V-phase Ti4Ni4Si7; r2SCAN meta-GGA; total magnetic moment per atom 0.00 μB per atom
Bi2Mg10Te7 (010) in Imm2, No. 44; r2SCAN+rVV10; surface energy 0.40 J m⁻²
Mg2Ga2PN5 in Imm2, No. 44; r2SCAN+rVV10; total magnetic moment per atom 0.00 μB per atom
Cd2Sb2O7 in Fd-3m; r2SCAN meta-GGA; crystal density 7.04 g cm⁻³; energy above the lowest-energy combination of other phases -55 meV atom⁻¹; E_coh per atom 3.98 eV atom⁻¹
α-sodium manganese dioxide in C2/m, No. 12, double counting: following, bands: pbesol, kelvin: 600; PBEsol+DMFT at 600 K; percentage of magnetic-ion-derived states at the poorer edge of the DMFT gap Eg, reported as 0 if Eg is zero or set by a wide band 62 %
Pd13Te3 in Fd-3m, No. 227; r2SCAN meta-GGA; E_form -0.22 eV atom⁻¹
Cu3BeTe4 (001) in I-42m, No. 121; r2SCAN+rVV10; vacuum work function 5.38 eV
GdNbSiN4 in Ama2, No. 40; r2SCAN+rVV10 (remark: the magnetic order is undecided); total magnetic moment per atom 0.00 μB per atom
ScNbF7 in Imma, No. 74; HSE06+D3; computed band gap 3.02 eV
Nb3N5 in Pnma, No. 62, no spin; r2SCAN meta-GGA; crystal density 5.72 g cm⁻³; E_coh per atom 6.36 eV atom⁻¹
Fe13Si2 (1-21) in P-1, No. 2; r2SCAN meta-GGA; surface energy 2.38 J m⁻²
SrCaMoO5 in P212121, No. 19; r2SCAN+rVV10; crystal density 4.52 g cm⁻³; energy above the lowest-energy combination of other phases 15 meV atom⁻¹; E_coh per atom 5.96 eV atom⁻¹
Ba2V3(PF6)F18 in R-3, No. 148; HSE06 hybrid DFT; total magnetic moment per atom 0.00 μB per atom
Mn3Al5 in I-42d, No. 122; r2SCAN meta-GGA; V/N 14.2 Å3/atom
ordered GaSe0.5S0.5 in R3m, No. 160; HSE06 hybrid DFT; computed minimum direct band gap 2.22 eV
TiNb2MoAs4 in Pm, No. 6; r2SCAN meta-GGA; V/N 17.4 Å3/atom
YCr2ZrO6 in P21, No. 4; r2SCAN meta-GGA; V/N 10.6 Å3/atom
BiInTe3 in R-3m, No. 166; r2SCAN+rVV10; shear modulus 17 GPa; Young's modulus (Y) 44 GPa
Ba3IrO6 in R-3, No. 148; r2SCAN meta-GGA; V/N 17.7 Å3/atom
orthorhombic Ba2SiO4 in Pnma; r2SCAN meta-GGA; −ΔE_rxn with H2O(s) 0.05 eV per molecule; first-step gravimetric water uptake from ice, relative to the starting solid 19.6 %
Ti3Mn4Sb in Im-3m, No. 229; r2SCAN meta-GGA; crystal density 6.68 g cm⁻³; energy above the lowest-energy combination of other phases 109 meV atom⁻¹; E_coh per atom 3.83 eV atom⁻¹; D(EF) 0.95 per eV per atom
β-tellurium trioxide; r2SCAN meta-GGA; crystal density 6.32 g cm⁻³; energy above the lowest-energy combination of other phases -52 meV atom⁻¹; E_coh per atom 3.63 eV atom⁻¹; vs observed: density = 5.07 g/cm³
Au2AgGa in Pmc21; DFT (PBEsol); V/N 17.2 Å3/atom
MnSiO4 in I41md, No. 109; r2SCAN meta-GGA; compression modulus 279 GPa
AlPO4 (aluminum phosphate) in P-4n2, No. 118; r2SCAN+rVV10; crystal density 2.12 g cm⁻³; energy above the lowest-energy combination of other phases 31 meV atom⁻¹; E_coh per atom 5.97 eV atom⁻¹; vs observed: AlPO4 (phase not stated): density = 2618 kg/m³ (single crystal)
AgF2 (silver(II) fluoride) in Pna21, No. 33; r2SCAN meta-GGA; V/N 14.1 Å3/atom; vs observed: AgF2 (Pbca): volume = 13.59 Å³/atom (diffraction)
CoSnF7 in P-1; r2SCAN+U+rVV10; E_form -2.41 eV atom⁻¹
Fe2AlSn in P4/nmm, No. 129; r2SCAN meta-GGA; crystal density 6.58 g cm⁻³; energy above the lowest-energy combination of other phases 111 meV atom⁻¹; E_coh per atom 4.10 eV atom⁻¹; D(EF) 0.58 per eV per atom
Eu2Y2Se5 in Cmcm, No. 63; r2SCAN meta-GGA (remark: the magnetic order is undecided); maximum magnetic moment on an individual atom 6.84 μB; magnetisation μ0M 0.64 T; modulus of the electron spin polarization P(EF) 83 %; energy of the lowest non-ferromagnetic order relative to the ferromagnetic state 1 meV per magnetic atom
Ba2GeO3 in P-3, No. 147; r2SCAN meta-GGA; computed minimum direct band gap 2.89 eV
NaMg2Cr2F14 in C2/m, No. 12; r2SCAN+U (remark: the magnetic order is undecided); maximum magnetic moment on an individual atom 1.29 μB; magnetisation μ0M 0.13 T; modulus of the electron spin polarization P(EF) 100 %; energy of the lowest non-ferromagnetic order relative to the ferromagnetic state 0.0 meV per magnetic atom
Be2Sb2O7 in P-1, No. 2; r2SCAN meta-GGA; V/N 10.2 Å3/atom